* orthorhombic In₅Te₃ [Cmcm, #63]: r2SCAN+rVV10 calculated band gap 0.00 eV
* orthorhombic Zr₅Si₂As₂ [Cmce, #64]: phonons alone in r2SCAN, at 300 K mean free path of electrons at 300 K in r2SCAN 7.9 nm
* tetragonal KGdS₄ [P4/nbm, #125], (111) surface: r2SCAN meta-GGA surface energy 0.48 J/m²
* Rh3Al2B2 [Cmmm]: r2SCAN meta-GGA shear modulus 70 GPa, Young's modulus 189 GPa
* tetragonal KGaTe₂ [I4̄2d, #122]: HSE06+D3 electronic permittivity 6.10, lowest optical vibration at Γ 36 cm⁻¹, highest vibration at Γ, with the longitudinal shift 250 cm⁻¹
* A-site-ordered spinel LiInCr₄S₈: HSE06 hybrid DFT calculated least direct gap 1.84 eV
* DyV2Fe10 [Immm]: r2SCAN meta-GGA (remark: 4f moments left out) net moment 1.52 μB per atom [observed: DyV2Fe10 (ThMn12 type, I4/mmm): saturation moment per atom = 0.512 μB (4.2 K)]
* CaLaFeMoO6 [Pc]: r2SCAN+U shear modulus 76 GPa, Young's modulus 201 GPa
* chalcopyrite CuAlSe₂: an independent-particle absorption spectrum (r2SCAN, shifted to HSE06's gap) limiting solar efficiency of a film 50 nm thick 4.1 %, calculated height of the onset of absorption above the band gap 0.15 eV
* monoclinic KAlF₄ [P2₁/m, #11]: HSE06 hybrid DFT calculated least direct gap 9.42 eV
* hexagonal Fe₆Ge₂Si [P6̄2m, #189]: Meep, on r2SCAN wire-grid extinction ratio at 193 nm 22.9 dB, wire-grid transmittance at 193 nm 30 %
* double perovskite Sr₂TbRuO₆: r2SCAN meta-GGA shear modulus 71 GPa, Young's modulus 185 GPa
* monoclinic ScNi₈P₂ [C2/m, #12], (310) surface, no spin: r2SCAN meta-GGA work function 4.85 eV
* orthorhombic CsAg₅S₃ [Pmma, #51], plane: (0 1 0), donors: 10, acceptors: 10, bias: 0.3, permittivity: 22.4: Kwant, on bands from HSE06 with spin-orbit coupling (remark: with a chosen permittivity of 22.4) tunnelling current at a reverse bias of 0.3 V 4.9 log₁₀ of A/cm², tunnelling resistance at zero bias -3.9 log₁₀ of Ω cm², peak forward tunnelling current 1.99 log₁₀ of A/cm²
* rhombohedral In₆WO₁₂ [R3̄, #148]: HSE06 hybrid DFT volume 12.3 Å³ per atom [observed: volume = 12.19 Å³/atom (diffraction)]
* Cd2SeS [Pna21], temperature: 600, bands: hse06, carriers: electrons, doping: 19: strained cells' levels (r2SCAN, without spin-orbit coupling) electrons' deformation potential 4.1 eV
* orthorhombic (CH₃NH₃)₂CdI₄ [Cmce, #64]: HSE06+D3 net moment 0.00 μB per atom
* melilite-type Y₂Be₂GeO₇, (100) surface: r2SCAN meta-GGA surface energy 1.29 J/m²
* orthorhombic Cu₂ZnSiTe₂S₂ [Fmm2, #42], temperature: 300, mass of: Te, mass: 32.1: Boltzmann equation in r2SCAN, with Te's mass set to 32.1 mean lattice thermal conductivity at 300 K by the Boltzmann equation in r2SCAN, with one element's mass changed 4.49 W/(m K), lattice thermal conductivity in its best direction at 300 K by the Boltzmann equation in r2SCAN, with one element's mass changed 4.69 W/(m K), lattice thermal conductivity in its worst direction at 300 K by the Boltzmann equation in r2SCAN, with one element's mass changed 4.30 W/(m K), ratio of the best direction's lattice thermal conductivity to the worst's at 300 K by the Boltzmann equation in r2SCAN, with one element's mass changed 1.09, mean lattice thermal conductivity with one isotope of each element at 300 K by the Boltzmann equation in r2SCAN, with one element's mass changed 4.54 W/(m K), mean width of the phonons, as a share of their frequency, at 300 K by the Boltzmann equation in r2SCAN, with one element's mass changed 3.61 %
* monoclinic Sc₆Sb₅Te [C2/m, #12]: r2SCAN meta-GGA density 5.48 g/cm³, energy above competing phases -3 meV/atom, cohesive energy 4.44 eV/atom, states at Fermi level 0.23 per eV per atom
* NdCoSi [P4/nmm]: r2SCAN meta-GGA (remark: 4f levels left out) calculated band gap 0.00 eV
* rhombohedral Ca₃TmRh₈ [R3m, #160], (101̄4) surface: r2SCAN meta-GGA surface energy 1.72 J/m²
* rhombohedral HgInPSe [R3m, #160]: r2SCAN meta-GGA density 6.45 g/cm³, energy above competing phases 22 meV/atom, cohesive energy 2.53 eV/atom
* tetragonal Ca₄Au₃Sb [I4/mmm, #139], start: r²SCAN: G0W0's levels and their symmetry (from r2SCAN, with HSE06's spin-orbit coupling) margin of the class by G0W0 0.70 eV, inversion energy by G0W0 (negative if inverted) -1.07 eV
* orthorhombic GaAl₂N₃ [Cmc2₁, #36], bands: hse06, direction: fastest, kelvin: 300, field: 300, length: 50: ensemble Monte Carlo (on r2SCAN's valleys corrected by HSE06) maximum drift velocity of electrons 2.67 10⁷ cm/s, field at which electrons reach 90% of their maximum velocity 240 kV/cm, field at the electrons' peak velocity 350 kV/cm, fall of the electrons' velocity between the field of its maximum and twice that field 30 %, drift velocity of electrons at 300 kV/cm 2.61 10⁷ cm/s, mean energy of electrons at 300 kV/cm 0.264 eV
* orthorhombic CuAlSnS₄ [Imma, #74]: HSE06 hybrid DFT calculated least direct gap 1.53 eV
* Cu4MnSe4 [I-42m], temperature: 300: Boltzmann equation in the hybrid HSE06 (remark: without scattering by electrons or spins, k-mesh untested; metallic, and in good metals electrons carry most of the heat; the lattice part leaves out scattering by electrons, so may be too high) mean lattice thermal conductivity at 300 K by the Boltzmann equation in HSE06 2.20 W/(m K), lattice thermal conductivity in its worst direction at 300 K by the Boltzmann equation in HSE06 1.99 W/(m K), ratio of the best direction's lattice thermal conductivity to the worst's at 300 K by the Boltzmann equation in HSE06 1.16
* monoclinic Y₅HfN₅ [C2/m, #12], (001) surface: r2SCAN meta-GGA work function 2.65 eV
* Bi4O4Se3 [Cm], (201) surface: r2SCAN meta-GGA surface energy 0.44 J/m²
* monoclinic MgCrP₂O₇ [C2, #5]: r2SCAN+U (remark: the magnetic order is undecided) largest atomic moment 3.21 μB, magnetisation 0.00 T, lead of parallel spins over the best other order 0.0 meV per magnetic atom
* rhombohedral ZnAlPS [R3m, #160]: HSE06 hybrid DFT lattice thermal conductivity along a at 300 K by the Boltzmann equation in HSE06 23.29 W/(m K), lattice thermal conductivity along b at 300 K by the Boltzmann equation in HSE06 23.29 W/(m K), lattice thermal conductivity along c at 300 K by the Boltzmann equation in HSE06 19.70 W/(m K), free path beyond which half of the heat is carried at 300 K by the Boltzmann equation in HSE06 167.7 nm, mean lattice thermal conductivity with one isotope of each element at 300 K by the Boltzmann equation in HSE06 22.93 W/(m K), share of the heat-carrying phonons' scattering that is by four-phonon collisions at 300 K by the Boltzmann equation in HSE06 8.3 %
* tetragonal Rb₂ZnSnTe₄ [I4̄2m, #121]: r2SCAN+rVV10 calculated band gap 1.00 eV